First-principles data

HfI₂N₂Zr (R3m) was studied in LDA (remark: doubtful: it includes the strain energy of another functional's geometry), where its formation energy equals -2.04 eV per atom.
Within PBEsol, Al₂HfO₅ (Cmcm) is found to have a formation energy of -3.26 eV per atom.
Ruddlesden-Popper Ba₂O₄Pb (I4/mmm) was studied in SevenNet-l3i5 (machine-learned potential), where its formation energy equals -1.98 eV per atom.
Within PW91, LiFe6Si3Ge (R3m) (remark: doubtful: it includes the strain energy of another functional's geometry) is found to have a formation energy of -0.30 eV per atom.
Within r²SCAN, Ta2WMo3C3N3 (P31m) is found to have a formation energy of -0.48 eV per atom.
ullmannite-type PdSbTe was studied in PBEsol, where its formation energy equals -0.40 eV per atom.
Within PBE, BGa₂Ti₆ (P6̄2m) is found to have a formation energy of -0.44 eV per atom.
Within PBEsol, D023 ZrAl3 (I4/mmm) (remark: doubtful: it includes the strain energy of another functional's geometry) is found to have a formation energy of -0.50 eV per atom. Experimentally, it has a formation enthalpy of -206 kJ/mol (at 298 K, by solution calorimetry).